Band gap: calculated and measured

### URhGa (P-62m)
| source | value | notes |
|---|---|---|
| r2SCAN | 0.00 eV | calculated |
| N12 | 0.00 eV | calculated |
| LDA+SOC | 0.00 eV | calculated |
| PBEsol | 0.00 eV | calculated |
| LDA | 0.00 eV | calculated |
| lab | 0 eV | ZrNiAl type, a metal, no gap |

### Hf3Ge (P42/n)
| source | value | notes |
|---|---|---|
| revTPSS | 0.00 eV | calculated |
| HSE06 | 0.00 eV | calculated |
| r²SCAN+rVV10 | 0.00 eV | calculated |
| PBEsol | 0.00 eV | calculated |
| r2SCAN | 0.00 eV | calculated |
| lab | 0 eV | metallic, no gap |

### CoPtO2 delafossite
| source | value | notes |
|---|---|---|
| r2SCAN | 0.00 eV | calculated |
| optB88-vdW | 0.00 eV | calculated |
| vdW-DF2 | 0.00 eV | calculated |
| PBEsol | 0.00 eV | calculated |
| BEEF-vdW | 0.00 eV | calculated |
| LDA | 0.00 eV | calculated |
| HSE06 | 0.00 eV | calculated |
| rev-vdW-DF2 | 0.00 eV | calculated |
| lab | 0 eV | delafossite 3R, metallic, no gap |

### MgAg (Pm-3m)
| source | value | notes |
|---|---|---|
| rev-vdW-DF2 | 0.00 eV | calculated |
| revPBE | 0.00 eV | calculated |
| r²SCAN+D3(BJ) | 0.00 eV | calculated |
| PBEsol | 0.00 eV | calculated |
| PBE | 0.00 eV | calculated |
| LDA | 0.00 eV | calculated |
| vdW-DF-cx | 0.00 eV | calculated |
| lab | 0 eV | metallic, no gap |

### GeV4S8 (F-43m)
| source | value | notes |
|---|---|---|
| PW91 | 0.00 eV | calculated |
| HSE06 | 1.03 eV | calculated |
| RPBE | 0.00 eV | calculated |
| r²SCAN+rVV10 | 0.11 eV | calculated |
| r2SCAN | 0.14 eV | calculated |
| HSEsol | 0.98 eV | calculated |
| PBE | 0.00 eV | calculated |
| lab | 0.35 eV | cubic lacunar spinel, single crystal, 300 K, infrared reflectivity |
| lab | 0.3 eV | single crystal, dc resistivity |

### BiCd2VO6 (Cmc21)
| source | value | notes |
|---|---|---|
| HSE06 | 3.56 eV | calculated |
| r²SCAN+rVV10 | 2.72 eV | calculated |
| r2SCAN | 2.76 eV | calculated |
| G0W0 with spin-orbit coupling | 3.88 eV | calculated |
| lab | 2.78 eV | powder, 295 K, diffuse reflectance |

### tetragonal ZnP2
| source | value | notes |
|---|---|---|
| GLLB-SC | 2.39 eV | calculated |
| r2SCAN | 1.64 eV | calculated |
| r²SCAN+D3(BJ) | 1.64 eV | calculated |
| PBEsol | 1.32 eV | calculated |
| DD-r²SCANH | 2.24 eV | calculated |
| PBE | 1.38 eV | calculated |
| GW (G₀W₀@HSE06) | 2.44 eV | calculated |
| LDA | 1.35 eV | calculated |
| lab | 2.18 eV | single crystal, 293 K |

### layered Cs3Sb2I9
| source | value | notes |
|---|---|---|
| revPBE | 1.88 eV | calculated |
| r2SCAN | 1.64 eV | calculated |
| LAK | 1.62 eV | calculated |
| PBE | 1.56 eV | calculated |
| PBEsol with ACBN0's U's, on the r²SCAN+rVV10 structure | 1.92 eV | calculated |
| PBEsol | 1.24 eV | calculated |
| HSE06 | 1.84 eV | calculated |
| LDA | 1.13 eV | calculated |
| lab | 2.05 eV | layered perovskite |
| lab | 2.04 eV | 2D layered, approximate |

### hexagonal VSi2
| source | value | notes |
|---|---|---|
| LDA | 0.00 eV | calculated |
| PBEsol | 0.00 eV | calculated |
| optB86b-vdW | 0.00 eV | calculated |
| MGGAC | 0.00 eV | calculated |
| PBE | 0.00 eV | calculated |
| optPBE-vdW | 0.00 eV | calculated |
| r2SCAN | 0.00 eV | calculated |
| HSE06 | 0.00 eV | calculated |
| lab | 0 eV | a metal, no gap |

### orthorhombic OsB2
| source | value | notes |
|---|---|---|
| rev-vdW-DF2 | 0.00 eV | calculated |
| HSE06 | 0.00 eV | calculated |
| PBE | 0.00 eV | calculated |
| r²SCAN+rVV10 | 0.00 eV | calculated |
| LDA | 0.00 eV | calculated |
| PBEsol | 0.00 eV | calculated |
| SCAN | 0.00 eV | calculated |
| r2SCAN | 0.00 eV | calculated |
| lab | 0 eV | a metal, no gap |

### CeRu4Sb12 (Im-3)
| source | value | notes |
|---|---|---|
| B3LYP | 0.00 eV | calculated |
| revPBE+D3 | 0.19 eV | calculated |
| PBE | 0.12 eV | calculated |
| LDA | 0.20 eV | calculated |
| HSE06 | 0.00 eV | calculated |
| PBEsol | 0.18 eV | calculated |
| r²SCAN+rVV10, corrected for spin-orbit coupling | 0.00 eV | calculated |
| r²SCANh | 0.00 eV | calculated |
| lab | 0.05 eV | optical gap, filled skutterudite, optical |
| lab | 0.05 eV | optical gap, charge hybridization gap, metallic conduction, low temperature, optical conductivity |

### LuPd2Si2 (I4/mmm)
| source | value | notes |
|---|---|---|
| PBEsol+SOC | 0.00 eV | calculated |
| PBEsol | 0.00 eV | calculated |
| WC | 0.00 eV | calculated |
| MS2 | 0.00 eV | calculated |
| OFR2 | 0.00 eV | calculated |
| r2SCAN | 0.00 eV | calculated |
| HSE06 | 0.00 eV | calculated |
| LDA | 0.00 eV | calculated |
| lab | 0 eV | a metal, no gap |

### IrSb2 (P21/c)
| source | value | notes |
|---|---|---|
| HSE06 | 0.76 eV | calculated |
| LDA | 0.48 eV | calculated |
| r2SCAN | 0.56 eV | calculated |
| HSE12 | 0.88 eV | calculated |
| TPSS | 0.39 eV | calculated |
| GW (G₀W₀@r²SCAN) | 0.81 eV | calculated |
| G0W0 with spin-orbit coupling | 0.85 eV | calculated |
| PBEsol | 0.51 eV | calculated |
| lab | 0.98 eV | polycrystal, from high-temperature transport measurements |

### ScCo2 (Fd-3m)
| source | value | notes |
|---|---|---|
| PBE+rVV10L | 0.00 eV | calculated |
| r2SCAN | 0.00 eV | calculated |
| PBEsol | 0.00 eV | calculated |
| PBEsol+SOC | 0.00 eV | calculated |
| HISS | 0.00 eV | calculated |
| PBE | 0.00 eV | calculated |
| optB86b-vdW | 0.00 eV | calculated |
| LDA | 0.00 eV | calculated |
| lab | 0 eV | MgCu2 type, a metal, no gap |

### enargite-type Cu3PSe4
| source | value | notes |
|---|---|---|
| mBJ | 0.61 eV | calculated |
| PBEsol | 0.00 eV | calculated |
| LDA | 0.00 eV | calculated |
| PBE | 0.00 eV | calculated |
| PBE0 | 1.96 eV | calculated |
| AM05 | 0.00 eV | calculated |
| r2SCAN | 0.34 eV | calculated |
| HSE06 | 1.09 eV | calculated |
| lab | 1.4 eV | optical gap, at room temperature, by diffuse reflectance, on a powder |
| lab | 1.35 eV | optical band gap |

### monoclinic YNbO4
| source | value | notes |
|---|---|---|
| revTPSS | 3.80 eV | calculated |
| PBE0 | 5.98 eV | calculated |
| HSE06 | 5.24 eV | calculated |
| r2SCAN | 4.14 eV | calculated |
| PBEsol | 3.56 eV | calculated |
| LDA | 3.58 eV | calculated |
| mBJ | 4.40 eV | calculated |
| PBE | 3.60 eV | calculated |
| lab | 4.55 eV | monoclinic fergusonite, powder, UV-vis diffuse reflectance |
| lab | 4.1 eV | - |
| lab | 4.4 eV | transmittance |